Calculated properties

Compound, Space group, Case, experimental value, Method, Remark, Result
monoclinic Pb5SnSe6, P2/m, +1.6% (010) biaxial strain, -, GFN1-xTB (tight binding), -, mean atomic volume 25.8 Å3/atom
PtPd5Ge2Si, Pm, +1% uniaxial strain along [100], -, PBE, -, density of states within about 0.2 eV of the Fermi energy 0.222 states/eV per atom; strain energy 0.346 meV per atom; axial stress under uniaxial loading (tensile positive) 0.711 GPa
trigonal Pb3S2Se, P-3m1, uniaxial strain ∥ [0001]: -0.75%, -, PBEsol0, -, calculated smallest direct gap 1.244 eV
GaSbTe3, -, "atomically thin sheet, fixed InSbTe3 cell", -, PBEsol, -, mean nearest-neighbour (NN) spacing 2.911 angstrom; thickness between the outermost atoms 6.736 angstrom; Ga-site bond length averaged over the 6 nearest neighbours 2.912 angstrom
lithium-intercalated graphite (LiC6), -, +3% (0001) biaxial strain, unstrained LiC6 (P6/mmm): highest zone-centre phonon = 1595 cm⁻¹ (Raman), PBE, without LO-TO splitting, highest-frequency Γ mode without LO–TO splitting 1213 1/cm
cubic SrTiO3, -, -, "shear modulus = 117 GPa (perovskite, isotropic aggregate value), Young's modulus = 267 GPa, C11 = 311.6 GPa (cubic perovskite, single crystal, 295 K, resonant ultrasound spectroscopy), C12 = 103 GPa (cubic perovskite), C44 = 121.5 GPa (cubic, single crystal, 298 K, adiabatic), Poisson's ratio = 0.226 (perovskite, 298 K, Hill average of single-crystal elastic constants, ultrasonic pulse)", MACE-MPA-0 (machine-learned potential), -, G_H 108.2 GPa; modulus of elasticity (Hill average) 269.0 GPa; single-crystal elastic constant C11 313.9 GPa; single-crystal elastic constant C12 103.9 GPa; single-crystal elastic constant C44 110.5 GPa; Poisson's ratio (Hill) 0.242
cubic TaWCo4, F-43m, spin-restricted, -, PBEsol, -, density of states within about 0.2 eV of the Fermi energy 1.720 states/eV per atom
monoclinic SnSi3C2Ge2, Cm, -, -, PBEsol, -, mean atomic volume 15.9 Å3/atom
D022 TaPd3, I4/mmm, -, formation enthalpy = -144.4 kJ/mol (direct synthesis calorimetry at 1473 K), PBE, -, formation energy per atom -0.48 eV/atom
trigonal SbGa2As3, P3m1, -, -, rSCAN, -, mean atomic volume 26.7 Å3/atom
rhombohedral BaTiO3, -, -, -, LDA, doubtful: it includes the strain energy of another functional's geometry, relative energy vs. the Amm2 polymorph -0.64 meV per atom
trigonal GeHg2SnO5, P3m1, under 4.5 GPa, -, PBE+D3, -, density of states within about 0.2 eV of the Fermi energy 0.156 states/eV per atom
spinel CdIn2O4, Fd-3m, -1.5% biaxial strain in the (001) plane, unstrained CdIn2O4 (Fd-3m): volume = 13.75 Å³/atom (diffraction), PET-MAD-S 1.6 (machine-learned potential), -, mean atomic volume 13.7 Å3/atom
hexagonal B3N2P, P6_3/mmc, -, -, rVV10, -, lowest ω_opt(Γ) (< 0 if imaginary) -369.9 1/cm
monoclinic MgCdZn2Se4, Cm, -, -, PBEsol, -, directionally averaged hole effective mass (harmonic mean) 0.282 m_0
orthorhombic TiMoCo2Al4, Pmm2, -, -, EAM (force field), -, lowest ω_opt(Γ) (< 0 if imaginary) 114.8 1/cm
monoclinic YScSi2O7, C2, "+3% biaxial strain in (010), no Poisson relaxation", -, PBEsol, -, mean nearest-neighbour (NN) spacing 1.749 angstrom; distance from yttrium to the closest atom in its first coordination shell 2.247 angstrom; longest Y–X distance (X = first-shell neighbor) 2.452 angstrom
tetragonal BaPbAl4Te8, P422, -3% (001) biaxial strain, -, PBE, -, a-axis length 8.211 angstrom; lattice parameter c 6.841 angstrom; theoretical density 5.305 g cm⁻³; mean nearest-neighbour (NN) spacing 2.772 angstrom; distance from aluminum to the closest atom in its first coordination shell 2.654 angstrom; longest Al–X distance (X = first-shell neighbor) 2.657 angstrom
Ir2CoNi5Si8, Pm, -, -, MACE-MPA-0 (machine-learned potential), without LO-TO splitting, highest-frequency Γ mode without LO–TO splitting 397 1/cm
BN, -, "atomically thin sheet, biaxial strain ε_∥ = +0.75%", -, HSE06@PBE, -, valence band maximum below the vacuum level 6.65 eV
trigonal ZrTaW4N6, P3m1, -, -, PBEsol, -, mean atomic volume 10.3 Å3/atom
monoclinic CrMn2AsO7, Cm, -, -, PBE+U, -, net magnetization 1.00 Bohr magnetons per atom
TaSiC2, Pm, -, -, r2SCAN, -, mean atomic volume 12.3 Å3/atom
tetragonal NaLaZr2O6, I-42m, -, -, SevenNet-l3i5 (machine-learned potential), without LO-TO splitting, highest-frequency Γ mode without LO–TO splitting 786 1/cm
Ga-II, I-43d, -, -, PBEsol, -, density of states within about 0.2 eV of the Fermi energy 0.402 states/eV per atom
cristobalite-type BAsO4, -, -, -, LDA, -, G_H 42.34 GPa; modulus of elasticity (Hill average) 101.8 GPa; single-crystal elastic constant C11 117.4 GPa; single-crystal elastic constant C12 -9.47 GPa; single-crystal elastic constant C13 51.97 GPa
cubic Cu, Fm-3m, under 5 GPa, -, PBE+D3(BJ), -, density of states within about 0.2 eV of the Fermi energy 0.289 states/eV per atom; average band velocity magnitude at E_F 11.12 10⁵ m/s
hexagonal TaN, P6_3/mmc, "-4.5% biaxial strain in (0001), no Poisson relaxation", -, PBEsol, without LO-TO splitting, highest-frequency Γ mode without LO–TO splitting 683 1/cm
Sn3SiO8, Immm, +0.75% biaxial strain in the (001) plane, -, HSE06@PBE, -, calculated electronic band gap 3.12 eV
SiO2, P1, -0.5% biaxial strain in the (001) plane, -, LDA, doubtful, directionally averaged hole effective mass (harmonic mean) 4.716 m_0
orthorhombic Fe2Co3Ni3, Fmmm, -, -, PBEsol, -, mean atomic volume 10.6 Å3/atom
2H-MoTe2, P6_3/mmc, +4.5% (0001) biaxial strain, -, LDA, -, lowest ω_opt(Γ) (< 0 if imaginary) 26.27 1/cm